DFT results

Fe5Pt3 (No. 65)
functional: PBEsol
density of electronic states g(E) within roughly 0.4 eV on either side of the Fermi level: 1.020 states/eV per atom
spin polarization ratio near the Fermi energy: -30.35 %
max. atomic spin moment m_s: 2.775 Bohr magnetons

NaTaOCl4, neutral sodium-site vacancy in a sheet, 28-atom cell
functional: HSEsol
theoretical widest DOS gap near the Fermi level E_F: 3.656 eV
net magnetic moment of the simulation cell (spin only): 1 Bohr magnetons
max. atomic spin moment m_s: 0.071 Bohr magnetons

CaNiAgGe (101) (No. 129), 11.0 Å film
functional: optB86b-vdW
remark: doubtful: it includes the strain energy of another functional's geometry
E_surf: 0.74 J/m2

InNbO4 (P2/c)
functional: HSE06
lattice constant a: 4.843 angstrom
b: 5.791 angstrom
c: 5.140 angstrom
conventional unit-cell parameter β: 91.11 °
observed: a = 4.836, b = 5.771, c = 5.144 Å (powder X-ray diffraction, on the paper's own axes)

Li6Ce2Bi3As (Cm)
functional: r2SCAN
remark: doubtful: it includes the strain energy of another functional's geometry
heat of formation: -0.83 eV per atom

ZrFeCo4 (No. 216)
functional: MS-PBEl
max. atomic spin moment m_s: 3.014 Bohr magnetons

CsNiI3 (10-10) (No. 194), 20.5 Å film
functional: r2SCAN
remark: not the ground state
electron affinity χ: 3.66 eV

ZnBr2 (I-42d), Hg substituting for Zn, 1 in 10
functional: HSE06
theoretical widest DOS gap near the Fermi level E_F: 3.951 eV
theoretical E_gap (HOMO-LUMO): 3.951 eV

Mg3BN3 (No. 123), substitutional antimony impurity at the magnesium site (5-fold site), 1 in 24
functional: HSE06
remark: doubtful: the moment doesn't fit the electron count, so bands are partly filled on this k-mesh
theoretical widest DOS gap near the Fermi level E_F: 1.317 eV
theoretical E_gap (HOMO-LUMO): 0.000 eV
net magnetic moment of the simulation cell (spin only): 0.517 Bohr magnetons
max. atomic spin moment m_s: 0.057 Bohr magnetons

PdAu4Al (010) (No. 38), 6.0 Å film
functional: r2SCAN
remark: doubtful
work function φ: 4.75 eV

CuAl2Se4 (101) (No. 121), 19.1 Å film
functional: SOGGA
density of electronic states g(E) within roughly 0.2 eV on either side of the Fermi level: 0.581 states/eV per atom

LiFeSi2O6 (No. 15)
functional: mBEEF
remark: not the ground state
max. atomic spin moment m_s: 4.190 Bohr magnetons